{"compound": "monoclinic ScInS₃", "space_group": "P2₁/m", "system": "+1.5% uniaxial strain along [010], other dimensions held", "method": "rVV10", "theoretical Eg [eV]": 1.5}
{"compound": "trigonal Cs₂SnF₆", "space_group": "P-3m1", "method": "AM05", "theoretical Eg [eV]": 5.8}
{"compound": "CdI2-type SnSe₂", "expt.": "band gap = 1.0 eV (CdI2 type (C6), indirect)", "method": "HSE12", "theoretical Eg [eV]": 1.6}
{"compound": "Ga3AlP3Sb", "space_group": "Amm2", "method": "HSE06", "theoretical Eg [eV]": 0.9}
{"compound": "tetragonal TiHfCN", "space_group": "P4mm", "method": "HSEsol+SOC", "theoretical Eg [eV]": 0.0}
{"compound": "tetragonal OsGaTl", "space_group": "I4mm", "method": "MN12-SX", "theoretical Eg [eV]": 0.0}
{"compound": "monoclinic Sr₂CrNbO₆", "space_group": "C2/m", "system": "at 4 GPa", "expt.": "Sr2CrNbO6 (Fm-3m) at ambient pressure: band gap = 2.36 eV (diffuse reflectance)", "method": "r²SCAN+rVV10", "remark": "not the ground state", "theoretical Eg [eV]": 1.6}
{"compound": "tetragonal Hf₂Mn", "space_group": "I4/mmm", "system": "on the lattice of Ta2Mn", "method": "HSE06", "theoretical Eg [eV]": 0.0}
{"compound": "trigonal TaNbSi₃C₅", "space_group": "P3m1", "system": "at 4.5 GPa", "method": "r2SCAN", "theoretical Eg [eV]": 0.0}
{"compound": "cubic Ca₆PtO₈", "space_group": "Fm-3m", "method": "RS-DDH", "theoretical Eg [eV]": 4.5}
{"compound": "hexagonal MgMoN₂", "space_group": "P6₃/mmc", "system": "+1.6% biaxial strain in the (11-20) plane", "method": "HSE03", "theoretical Eg [eV]": 1.2}
{"compound": "tetragonal Hf₂Bi", "space_group": "I4/mmm", "method": "rMS-RPBEl", "theoretical Eg [eV]": 0.0}
{"compound": "trigonal Ta₂CB", "space_group": "P-3m1", "method": "HSE06", "theoretical Eg [eV]": 0.0}
{"compound": "zinc-blende InP", "space_group": "F-43m", "system": "-0.75% biaxial strain in the (110) plane", "expt.": "unstrained InP (zincblende, F-43m): band gap = 1.41 eV (0 K)", "method": "CAM-B3LYP", "theoretical Eg [eV]": 3.8}
{"compound": "V5In", "space_group": "Cmmm", "method": "r²SCAN+SOC", "theoretical Eg [eV]": 0.0}
{"compound": "hexagonal YGe₂", "space_group": "P6/mmm", "system": "on the lattice of YSi2", "expt.": "unstrained YGe2 (Cc (tetragonal), I41/amd): band gap = 0 eV (a metal, no gap)", "method": "HSE06", "theoretical Eg [eV]": 0.0}
{"compound": "orthorhombic YTaN₂O", "space_group": "Ima2", "expt.": "YTaN2O (alloy, Pnma): band gap = 2.1 eV (diffuse reflectance)", "method": "DSH+SOC", "theoretical Eg [eV]": 2.1}
{"compound": "tetragonal ZnCdTe₂", "space_group": "P-4m2", "system": "2 + 2 superlattice", "method": "PBEsol", "theoretical Eg [eV]": 0.8}
{"compound": "tetragonal Mg₂ZrPd", "space_group": "P4/mmm", "method": "r2SCAN", "theoretical Eg [eV]": 0.0}
{"compound": "cubic ZrAuIn", "space_group": "F-43m", "method": "HSE06", "theoretical Eg [eV]": 0.7}
{"compound": "tetragonal AlP", "space_group": "P4₂/mnm", "system": "-1.5% uniaxial strain along [001]", "expt.": "unstrained AlP (phase not stated): band gap = 2.45 eV (approximate)", "method": "GW (G₀W₀@r²SCAN)", "theoretical Eg [eV]": 2.8}
{"compound": "tetragonal Sc₂GeSi₂", "space_group": "P4/mbm", "method": "SG4", "theoretical Eg [eV]": 0.0}
{"compound": "tetragonal Ag₂HgSnS₄", "space_group": "I-42m", "expt.": "Ag2HgSnS4 (orthorhombic): band gap = 1.45 eV (77 K)", "method": "HSEsol", "theoretical Eg [eV]": 0.9}
{"compound": "tetragonal Rb₂SrMgBi₂", "space_group": "P-4m2", "method": "mBJ", "theoretical Eg [eV]": 1.2}
{"compound": "Zr5Co", "space_group": "P4/mmm", "method": "WC", "theoretical Eg [eV]": 0.0}
{"compound": "cubic TiNbMoCu", "space_group": "F-43m", "system": "+0.5% biaxial strain in the (001) plane", "method": "r²SCAN+SOC", "theoretical Eg [eV]": 0.0}
{"compound": "FeMn3B2", "space_group": "Fmm2", "system": "-1% biaxial strain in the (001) plane", "method": "PBEsol", "theoretical Eg [eV]": 0.0}
{"compound": "orthorhombic HfTiSi₂", "space_group": "Pmn2₁", "method": "HSE06", "theoretical Eg [eV]": 0.0}
{"compound": "cubic LiVCoAl", "space_group": "F-43m", "system": "-2.4% biaxial strain in the (001) plane", "method": "PBEsol", "remark": "doubtful: the gap is so narrow that the bands may be crossed or inverted", "theoretical Eg [eV]": 0.1}
{"compound": "orthorhombic PbAl₂SnO₆", "space_group": "Amm2", "method": "r2SCAN", "theoretical Eg [eV]": 1.9}
{"compound": "tetragonal ZrCdGa₂", "space_group": "P4/mmm", "method": "HSE06", "theoretical Eg [eV]": 0.0}
{"compound": "trigonal HgMg₃STe₃", "space_group": "P3m1", "method": "HSE06", "theoretical Eg [eV]": 1.4}